Computed values

ordered Ge₀.₂₅Si₀.₇₅ (P1) | DFT (r2SCAN) (remark: doubtful) | calculated largest E_g near the Fermi energy: 0.809 eV | calculated HOMO-LUMO energy gap ΔE_HL: 0.809 eV
BPS₄ (boron thiophosphate) (I222), +2.4% biaxial strain in the (001) plane | r2SCAN0 | calculated largest E_g near the Fermi energy: 3.912 eV | calculated HOMO-LUMO energy gap ΔE_HL: 3.912 eV [experiment: unstrained BPS4 (alloy, Ibam): band gap = 3.3 eV (UV-vis-NIR spectroscopy)]
Cs₂PtH₆ (cesium platinum hydride) (Fm3̄m) | DFT-PBE | calculated largest E_g near the Fermi energy: 3.888 eV | calculated HOMO-LUMO energy gap ΔE_HL: 3.888 eV
ordered MgSe₀.₇₅Te₀.₂₅ (Cm), Sb substitutional on Se (SbSe) (site 1 of 3), 8.33% antimony, -1.5% biaxial epitaxial strain on (001), i.e. {10-11} referred to the hexagonal parent cell | hybrid DFT (HSE06) | calculated largest E_g near the Fermi energy: 1.325 eV | calculated HOMO-LUMO energy gap ΔE_HL: 0.928 eV | total magnetic moment per cell: 1 Bohr magnetons | max. atomic spin moment m_s: 0.315 Bohr magnetons
YSc2N3 (Pmmm), Pb substituting for Y, 1 in 4 | DFT (r2SCAN) | calculated largest E_g near the Fermi energy: 0.798 eV | calculated HOMO-LUMO energy gap ΔE_HL: 0.000 eV
α-LiAlO2 (R-3m) | DFT-PBEsol | calculated largest E_g near the Fermi energy: 6.369 eV | calculated HOMO-LUMO energy gap ΔE_HL: 6.369 eV
CdSc₂S₄ (cadmium scandium sulfide) (I4̄), Pb substitutional on Sc (PbSc) (site 2 of 2), 1 of 10 replaced | DFT (r2SCAN) | calculated largest E_g near the Fermi energy: 1.439 eV | calculated HOMO-LUMO energy gap ΔE_HL: 0.350 eV [experiment: undoped CdSc2S4 (spinel, Fd-3m): band gap = 2.3 eV]
GaAlO₃ (gallium aluminum oxide) (R3̄), neutral antisite Ga on the Al sublattice (GaAl), supercell of 40 atoms | HSE06@PBE | calculated largest E_g near the Fermi energy: 5.768 eV | calculated HOMO-LUMO energy gap ΔE_HL: 5.768 eV [experiment: GaAlO3 (alloy, R-3c): band gap = 6.45 eV (film, XPS energy-loss onset)]
ordered Mg₀.₅Zn₀.₅O (P3m1), Cu substitutional on Zn (CuZn) (site 1 of 2), 1 of 8 replaced | HSE03 | calculated largest E_g near the Fermi energy: 1.548 eV | calculated HOMO-LUMO energy gap ΔE_HL: 0.000 eV | total magnetic moment per cell: 1 Bohr magnetons | max. atomic spin moment m_s: 0.624 Bohr magnetons [experiment: Mg0.5Zn0.5O (alloy): band gap = 4.5 eV (film, metastable solid solution)]
Ga₂AlN₃ (gallium aluminum nitride) (P3m1), neutral Ga interstitial (Gaᵢ), supercell of 36 atoms | DFT-PBE | calculated largest E_g near the Fermi energy: 1.049 eV | calculated HOMO-LUMO energy gap ΔE_HL: 0.219 eV [experiment: Ga2AlN3 (alloy, P63mc): band gap = 4.09 eV (film, photoluminescence peak)]
NaH2N (Fddd) | HSEsol | calculated largest E_g near the Fermi energy: 3.151 eV | calculated HOMO-LUMO energy gap ΔE_HL: 3.151 eV
Sn4S5Se3 (Pm), neutral Se-on-Sn antisite (site 3 of 4), 24-atom cell | HSE06@PBE | calculated largest E_g near the Fermi energy: 1.291 eV | calculated HOMO-LUMO energy gap ΔE_HL: 1.291 eV [experiment: undoped SnS1.25Se0.75 (alloy, P-3m1): optical gap = 1.71 eV (300 K, piezoreflectance)]